Compound	Space group	System	measured	Functional	Atomic volume [Å^3/atom]
TaNbCN	P-3m1	-	-	PBEsol	11.1
B₆W₂Y	P6/mmm, hexagonal	-	-	r2SCAN	9.6
AsB₃N₂	P3m1, trigonal	at p = 4 GPa	-	PBEsol	8.0
KIO3	P63	-	KIO3 (P1): volume 17.78 Å³/atom (diffraction)	PET-OMat-S (machine-learned potential)	25.8
Ag₂Cl₆PbSr	R3̄, rhombohedral	[11̄00] axis strained uniaxially by -0.75%	-	PBEsol	28.2
LaHfP2	R-3m	-	-	PBEsol	21.3
ordered LiCl₀.₇₅Br₀.₂₅	Pm3̄m, cubic	(001) plane strained biaxially by +1.2%	-	PBEsol	17.5
AsGeLa₂Pd₂	P6̄m2, hexagonal	-	-	r2SCAN	22.8
CH2N4	P1	-	-	HSE06+D3(BJ)	10.7
Ag₅Hf₆Zn	Cmm2, orthorhombic	-	-	PET-OMat-S (machine-learned potential)	19.4
IrLaSi	P4/nmm, tetragonal	-	IrLaSi (P213): volume 21.47 Å³/atom (diffraction)	BEEF-vdW	21.5
Mg₂O₈P₂Sr	P3̄, trigonal	-	-	PET-MAD-S 1.6 (machine-learned potential)	14.3
GaPOS3	P1	+2.4% uniaxial strain along [001]	-	SevenNet-0 (machine-learned potential)	22.0
Al4NPAs2	P-42m	-1% biaxial strain in the (001) plane	-	GFN1-xTB (tight binding)	18.7
Hf₂SSe₅Ti	Cm, monoclinic	at p = 1.5 GPa	-	HSE06+D3(BJ)	21.5
HP-Bi2O3	P31c	+0.8% biaxial strain in the (0001) plane	unstrained Bi2O3 (P-421c): volume 16.88 Å³/atom (diffraction)	r2SCAN	16.3